Formula, Space group, System, lab value, Functional, Result
Zn3WN4, No. 121, -, -, PBEsol on HSE06 bands with spin–orbit coupling, electron mobility at 300 K (mean over directions) 67.36 cm²/(V s); electron mobility at 300 K (in the basal plane) 93.76 cm²/(V s); electron mobility at 300 K (along c) 14.56 cm²/(V s); hole mobility at 300 K (mean over directions) 26.76 cm²/(V s); hole mobility at 300 K (in the basal plane) 30.00 cm²/(V s); hole mobility at 300 K (along c) 20.29 cm²/(V s)
γ-indium(II) selenide, No. 160, -, "electron mobility 1390 cm²/(V s) (3.2e+14 carriers per cm³, in the basal plane, 295 K, Hall mobility, Hall effect); InSe (phase not stated): hole mobility 5 cm²/(V s)", PBEsol on HSE06 bands with spin–orbit coupling, "electron mobility at 300 K (mean over directions) 1036 cm²/(V s); electron mobility at 300 K (in the basal plane) 871.1 cm²/(V s); electron mobility at 300 K (along c) 1365 cm²/(V s); electron mobility at 300 K (along the stress) 871.1 cm²/(V s); electron mobility at 300 K (across the stress, on average) 1118 cm²/(V s); hole mobility at 300 K (mean over directions) 126.8 cm²/(V s)"
Sr2STe, R-3m, -, -, PBEsol on HSE06 bands with spin–orbit coupling, electron mobility at 300 K (mean over directions) 55.57 cm²/(V s); electron mobility at 300 K (in the basal plane) 55.95 cm²/(V s); electron mobility at 300 K (along c) 54.82 cm²/(V s); hole mobility at 300 K (mean over directions) 36.87 cm²/(V s); hole mobility at 300 K (in the basal plane) 45.50 cm²/(V s); hole mobility at 300 K (along c) 19.61 cm²/(V s)
MgZrIrIn, No. 216, +1.5% biaxial strain in the (001) plane, -, PBEsol on HSE06 bands with spin–orbit coupling, "electron mobility at 300 K (mean over directions) 40.38 cm²/(V s); electron mobility at 300 K (in the strained plane, on average) 38.49 cm²/(V s); electron mobility at 300 K (normal to the strained plane) 44.17 cm²/(V s); hole mobility at 300 K (mean over directions) 90.15 cm²/(V s); hole mobility at 300 K (in the strained plane, on average) 89.41 cm²/(V s); hole mobility at 300 K (normal to the strained plane) 91.62 cm²/(V s)"